triclinic Mn$_{13}$(As$_{6}$O$_{12}$)$_{2}$(OH)$_{14}$ in P$\bar{1}$, no. 2; r2SCAN+U+rVV10; exfoliation energy per unit area 11.2 meV/Å²
monoclinic Ba$_{2}$Pd$_{3}$PtTl$_{2}$In$_{2}$ in Pm, no. 6, (100) surface plane; RPBE (remark: on the first side of (100), C next to Pt, O to Ba); RPBE energy barrier for dissociative chemisorption of CO$_{2}$(g) 0.040 eV; DFT-RPBE CO$_{2}$ dissociation barrier relative to the adsorbed molecule 0.77 eV; RPBE energy of the CO$_{2}$ dissociation transition state relative to the gas-phase molecule and clean surface 0.04 eV
Hf2ZrSe6 in P-3m1, wavelength: 1550; HSE06 with independent particles, at 1550 nm; index of refraction at λ = 1550 nm (HSE06, if hν is below the direct bandgap) 3.05; birefringence Δn at 1550 nm from the HSE06 band structure (for a photon energy below the direct gap) 0.506
tetragonal Ti$_{3}$Re$_{2}$In$_{2}$ in I4/mmm, no. 139; r2SCAN meta-GGA; formation enthalpy -0.29 eV atom⁻¹
rhombohedral CuAu$_{4}$ in R$\bar{3}$m, no. 166, (01$\bar{1}$8) surface plane; r2SCAN meta-GGA; E$_{vac}$ − E$_{F}$ 5.07 eV
tetragonal TaWCoSn in I4/mmm, no. 139; r2SCAN meta-GGA; shear modulus μ 80 GPa; modulus of elasticity in tension 205 GPa
orthorhombic GdLu$_{2}$H$_{3}$O$_{3}$ in Imm2, no. 44; r2SCAN meta-GGA; bulk modulus B 139 GPa
Lu2ZrN3 in P63/mmc; r2SCAN meta-GGA; net spin moment 0.00 μB/atom
Th2Te3Se in P21/m; r2SCAN+rVV10; mass per unit volume 8.62 g/cm3; energy relative to competing phases -1 meV per atom; cohesive energy (E$_{coh}$) 5.44 eV atom⁻¹
2H delafossite AuAlO$_{2}$; r2SCAN+rVV10; mass per unit volume 9.63 g/cm3; energy relative to competing phases 19 meV per atom; cohesive energy (E$_{coh}$) 5.44 eV atom⁻¹
CuGa3O5 in C2/m; r2SCAN+U+rVV10; formation enthalpy -1.89 eV atom⁻¹
hexagonal PbZr$_{3}$O$_{2}$ in P6$_{3}$/mmc, no. 194; r2SCAN meta-GGA; mass per unit volume 8.91 g/cm3; energy relative to competing phases 345 meV per atom; cohesive energy (E$_{coh}$) 5.98 eV atom⁻¹; total DOS at the Fermi energy 0.59 per eV per atom
Ga32As8P23N in I-42m, (110) surface; r2SCAN meta-GGA; surface energy σ 0.83 J m⁻²
Ti2MoTe2S4 in P63/mmc, (0001) surface; r2SCAN+rVV10; surface energy σ 0.18 J m⁻²
cubic Ag$_{3}$ReO$_{4}$Se in P2$_{1}$3, no. 198; r2SCAN meta-GGA; formation enthalpy -0.93 eV atom⁻¹
orthorhombic HfTiO$_{4}$ in P2$_{1}$2$_{1}$2, no. 18; r2SCAN meta-GGA; bulk modulus B 219 GPa; vs experimental value: HfTiO4 (columbite-type (alpha-PbO2), disordered cations, Pbcn): bulk modulus 147 GPa (ceramic, 300 K, high-pressure x-ray diffraction)